Calculated properties

Task: estimate the PBE0-1/3 result for CdHgZn2S4 (space group Fmm2) (remark: doubtful: it includes the strain energy of another functional's geometry).
Answer: ΔE vs. I-4 order 10.11 meV/atom

Q: What does HSE give for Pb4Cd2Te5Se (space group C2/m) ((001) biaxial strain, ε = -3%)?
A: The mean atomic volume is 31 Å3/atom.

Q: What does HSE give for YZnIn (space group P-62m)?
A: The calculated bandgap energy is 0.0 eV.

Task: estimate the r²SCAN result for SnSeO5 (space group C2/c).
Answer: heat of formation -1.1 eV/atom

Task: estimate the revTPSS result for A15 Mo3Si.
Answer: mean atomic volume 15 Å3/atom
In experiments on it, the volume is 14.61 Å³/atom (diffraction).

Q: What does TPSS give for PtIn4 (space group Im-3m)?
A: The heat of formation is 0.0 eV/atom.

Q: What does LDA give for Pb2SnHgS4 (space group P2/m) (constrained to the Pb2SnHgSe4 lattice)?
A: The mean density of states in a window of roughly ±0.2 eV centred on EF is 0.103 states/eV per atom.

Q: What does r2SCAN+rVV10 give for HfZrSnS6 (space group R-3)?
A: The mean atomic volume is 23 Å3/atom.

Q: What does MS-B86bl give for LaPtGa3 (space group I4mm) (constrained to the LaNiGa3 lattice)?
A: The mean density of states in a window of roughly ±0.2 eV centred on EF is 0.441 states/eV per atom.

Task: estimate the GGA-PBEsol result for CoGe (space group F-43m).
Answer: calculated bandgap energy 0.0 eV
In the lab, CoGe (P213) shows a band gap of 0 eV (metallic, no gap).

Q: What does MACE-MPA-0 (machine-learned potential) give for ordered Cd0.125Mg0.875O (space group P3m1)?
A: The mean atomic volume is 13 Å3/atom.

Q: What does LDA give for Pb5SnS6 (space group P2/m) (at 1.5 GPa)?
A: The calculated bandgap energy is 0.0 eV.

Q: What does HISS+SOC give for TaTiCo3Cu (space group R3m) (+1.6% uniaxial deformation along [0001])?
A: The mean atomic volume is 12 Å3/atom.

Q: What does r²SCAN give for CdHgZn3Se5 (space group Imm2) ((001) biaxial strain, ε = +2%)?
A: The hole effective mass mh* harmonically averaged over directions is 0.220 m_e, the elastic strain energy is 3.320 meV/atom and the mean in-plane stress σ∥ (positive = tensile) is 1.149 GPa.

Task: estimate the r²SCAN result for Sr4In3AuN4 (space group I4mm) ((001) biaxial strain, ε = -0.75%).
Answer: a-axis length 5.334 Å, c 16.81 Å, crystal density 6.585 g/cm3, mean nearest-neighbor separation 2.254 Å, shortest Au–X distance (X in the first shell) 2.109 Å and largest Au–ligand distance in the first coordination shell 2.109 Å

Q: What does SCAN give for BaCaRuBO6 (space group F-43m) (remark: not the ground state)?
A: The largest on-site spin moment is 1.776 Bohr magnetons.

Q: What does r²SCAN give for NbMnGaC (space group P-6m2)?
A: The net magnetic moment μ is 0.7 μB/atom.

Q: What does r²SCAN give for Ag2CuGa2 (space group I4mm)?
A: The crystal density is 8.815 g/cm3, the mean nearest-neighbor separation is 2.617 Å, the a-axis length is 3.374 Å, the c is 13.86 Å and the average Ga-site bond length (first coordination sphere) is 2.859 Å.

Task: estimate the r²SCAN result for Y3PdLi2 (space group P4/mmm).
Answer: crystal density 4.417 g/cm3, mean nearest-neighbor separation 3.121 Å, a-axis length 3.621 Å, c 11.10 Å and mean Li-site bond distance (CN = 14) 3.407 Å

Q: What does GGA-PBEsol give for Pb4SnSe2Te3 (space group I4mm)?
A: The hole effective mass mh* harmonically averaged over directions is 0.180 m_e.

Q: What does HSE give for Sr2CaB6O12 (space group R-3) (on the lattice of Ba2CaB6O12)?
A: The calculated bandgap energy is 6.6 eV.

Task: estimate the GGA-PBEsol result for Zr2CrMnCo2 (space group Cmcm) (+3% (100) biaxial strain, out-of-plane dimension fixed) (remark: doubtful).
Answer: mean nearest-neighbor separation 2.591 Å, shortest Cr–X distance (X in the first shell) 2.447 Å and largest Cr–ligand distance in the first coordination shell 2.502 Å

Q: What does PET-OMAD-S (machine-learned potential) give for V2MoGe6 (space group C222)?
A: The Hill shear modulus is 106.3 GPa, the E_Hill is 258.8 GPa, the ν_VRH is 0.217, the polycrystalline longitudinal sound velocity is 6.021 km/s, the vt (polycrystal) is 3.621 km/s and the θD from elastic constants is 489.9 K.

Q: What does LDA give for Mo4SiGe (space group Pmc21)?
A: The calculated bandgap energy is 0.0 eV.

Q: What does PET-MAD-S 1.6 (machine-learned potential) give for ZrMoSi2C4 (space group P3m1) (P3m1 ordering, 30% unlike pairs)?
A: The total energy with respect to the P3m1 configuration with 40% unlike-atom pairs is -48.93 meV/atom.

Task: estimate the GGA-PBEsol result for LaAlSe3 (space group Pm-3m).
Answer: heat of formation -1.1 eV/atom

Q: What does HSE12s give for FeB (space group P-6m2) (-0.75% uniaxial deformation along [1-100])?
A: The mean density of states in a window of roughly ±0.2 eV centred on EF is 0.275 states/eV per atom, the avg. Fermi velocity vF is 5.608 10⁵ m/s, the elastic strain energy is 0.663 meV/atom and the uniaxial tensile stress (negative in compression) is -3.665 GPa.

Q: What does r²SCAN give for Pb4CdTe5 (space group Immm)?
A: The heat of formation is -0.5 eV/atom.

Task: estimate the RS-DDH result for CaSnCl4 (space group C2/m) ((100) biaxial strain, ε = +1.2%).
Answer: calculated bandgap energy 4.7 eV

Task: estimate the EAM (force field) result for TiTaNiAl5 (space group P2) (remark: doubtful: it relaxed to a cell whose proportions differ from the given one's by over 8%).
Answer: lowest zone-center optical phonon frequency (negative if imaginary) 59.04 cm^-1

Q: What does GGA-PBEsol give for NaIBr2 (space group R-3m)?
A: The hole effective mass mh* harmonically averaged over directions is 1.393 m_e, the elastic tensor component C11 is 11.27 GPa, the elastic tensor component C12 is 7.66 GPa, the elastic tensor component C13 is 12.69 GPa and the elastic tensor component C33 is 52.19 GPa.

Task: estimate the r2SCAN+rVV10 result for Ta2ReS4Se2 (space group P3m1) (remark: doubtful: it includes the strain energy of another functional's geometry).
Answer: heat of formation -0.9 eV/atom